We ran DFT (PBE) on MgGeN₂ [#166] (ε_biax = -1% in the (0001) plane) and found that its ε∞ (isotropic average) is 5.995, its n_avg (long-wavelength limit, mean over directions) is 2.449 and its optical birefringence (extraordinary minus ordinary) is -0.176.
When TiNbN₂ [#150] is calculated with MACE-MPA-0 (machine-learned potential), the volume is 11.0 Å³/atom.
When a 2D sheet of Hf₂SnS₅Se is calculated with SCAN, the electron affinity is 5.55 eV.
We ran DFT (PBEsol) on a 2D sheet of Sc₂Se₂Te (biaxial strain ε∥ = +2.4%) (remark: without LO-TO splitting) and found that its top zone-centre optical mode is 260 cm-1.
When InAlO3 [Pm-3m] is calculated with DFT (PBEsol) (remark: doubtful: it includes the strain energy of another functional's geometry), the formation energy is -2.00 eV/atom.
When ordered In₁.₅Al₀.₅O₃ [#146] (ε_biax = -1% in the (101̄0) plane) is calculated with DFT (LDA), the theoretical direct gap Eg,dir is 2.072 eV.
When CoNi₃Si₈ [#221] (ε_biax = -0.5% in the (111) plane) is calculated with PET-OMat-S (machine-learned potential), the volume is 13.0 Å³/atom.
When ZrO2 [P42/nmc] (+3.38% shear strain between [110] and [001]) is calculated with DFT (PBEsol) (remark: doubtful), the hole eff. mass (directional harmonic avg.) is 1.568 m0.
When Cs2Ca2Cl5Br [Cmmm] is calculated with PET-MAD-S 1.6+D3(BJ) (machine-learned potential), the lowest optical phonon frequency at Γ (imaginary shown as negative) is -51.84 cm-1.
When chalcopyrite AgAlSe₂ [#122] (at a pressure of 1.5 GPa) is calculated with HSE06@PBE, the theoretical direct gap Eg,dir is 2.192 eV. Experiment gives AgAlSe2 (I-42d) at ambient pressure a band gap of 2.7 eV (powder, diffuse reflectance).
We ran DFT (PBEsol) on ordered W₀.₄Mo₀.₆N [#187] and found that its density of states N(E) averaged over approximately EF ± 0.2 eV is 0.566 states/eV per atom.
We ran DFT (PBEsol) on PtNiSi₂ [#31] (under uniaxial strain of +3% in the [010] direction, other dimensions fixed) and found that its average nearest-neighbor distance ⟨dNN⟩ is 2.361 Å, its minimum first-shell coordination distance d_min of Ni is 2.358 Å and its distance from Ni to its farthest first-shell neighbor is 2.867 Å.
We ran DFT (PBEsol) on ordered Ga₀.₅Al₀.₅P [#115] and found that its B0 is 86 GPa.
When ordered W₀.₅Mo₀.₅Te₂ [#9] is calculated with DFT (PBE) (remark: doubtful), the electron effective mass is 0.50 m0.
When HgCdSeTe [#25] is calculated with DFT (PBE), the mass per unit volume is 6.460 g/cm³, the average nearest-neighbor distance ⟨dNN⟩ is 2.756 Å, the a is 4.558 Å, the b-axis length is 4.566 Å, the cell length c is 6.418 Å and the ⟨dNN⟩ (Hg site, 4-fold coordination) is 2.799 Å.
When Au₂CuIn [#156] is calculated with SevenNet-l3i5 (machine-learned potential), the lowest optical phonon frequency at Γ (imaginary shown as negative) is 45.17 cm-1.
When BaSrTi2O6 [R3m] is calculated with PET-OMAD-S (machine-learned potential), the volume is 12.3 Å³/atom.
When LiFeP₂O₇ [#4] (ε_biax = -3% in the (001) plane) is calculated with DFT (PBEsol), the magnetic moment per atom is 0.45 μ_B/atom.
When AuPd₂Sn [#40] is calculated with DFT (PBE), the density of states N(E) averaged over approximately EF ± 0.2 eV is 0.475 states/eV per atom.
When BaCaRe2H18 [P-3m1] (+3.6% uniaxial strain along [0001]) is calculated with DFT (PBE), the mean transverse normal strain is -1.009 %.
When MnSnO3 [R3c] is calculated with PET-OMat-S (machine-learned potential), the modulus of rigidity (Hill average) is 69.96 GPa, the modulus of elasticity (Hill average) is 181.9 GPa, the Hill-averaged Poisson ratio is 0.300, the polycrystalline longitudinal elastic wave velocity vl is 6.402 km s⁻¹, the aggregate shear-wave velocity VS is 3.420 km s⁻¹ and the ΘD (elastic) is 492.7 K.
We ran PET-OMAD-S+D3(BJ) (machine-learned potential) on Al₃PAsSb [#156] (uniaxially strained by -2% along [112̄0]) and found that its volume is 23.0 Å³/atom.
When Zn₄GeSiO₈ [#156] is calculated with SevenNet-l3i5 (machine-learned potential), the second-order elastic constant C11 is 115.8 GPa, the second-order elastic constant C12 is 121.9 GPa, the second-order elastic constant C13 is 77.27 GPa, the second-order elastic constant C33 is 278.5 GPa and the second-order elastic constant C44 is 36.70 GPa.
We ran DFT (PBE) on Ru₃Ag [#65] and found that its theoretical energy band gap is 0.00 eV.